Calculated properties

compound  space group  case  experiment  functional  remark  result
orthorhombic SiP2  Pbam  -  SiP2 (Pa-3): volume 15.36 Å³/atom (diffraction)  r²SCAN+D3(BJ)  -  volume 20.3 Å³ per atom
RuZnB4  Pmm2, orthorhombic  neutral B-site vacancy (V_B) (site 2 of 2), cell size N_atoms = 24  -  DFT (LDA)  -  density of states within about 0.4 eV of the Fermi level 0.354 states/eV per atom
HfTi2  -  (100)-oriented film, ~7 Å thick ({111} of the parent cubic lattice)  -  DFT (r2SCAN)  -  work function 4.55 eV
Ge6SnC  Cm, monoclinic  -  -  DFT-PBEsol  -  mean distance from Sn to its 4 nearest neighbours 2.626 Å; mean distance from C to its 4 nearest neighbours 2.112 Å
ilmenite-type MgGeO3(0001) surface  R-3, rhombohedral  13.8 Å thick layer  -  DFT (r2SCAN)  doubtful: it includes the strain energy of another functional's geometry  surface energy 1.15 J/m²
AlTaO4(001) surface  C2/m, monoclinic  6.2 Å thick layer  -  PBE0@PBE  -  ionization potential 8.50 eV
ZrMoIr2Si2  Pmn21  -  -  DFT (r2SCAN)  -  lattice constant a 3.800 Å; lattice constant b 6.479 Å; lattice constant c 7.327 Å; density 11.56 g/cm³; mean distance to the nearest neighbour 2.498 Å; shortest distance between two atoms 2.397 Å
Ta2O5  C2/m, monoclinic  N atom occupying an O lattice site (N_O) (site 1 of 3), 5% N-doped  -  DFT (r2SCAN)  -  net spin moment of the cell 0.999 μB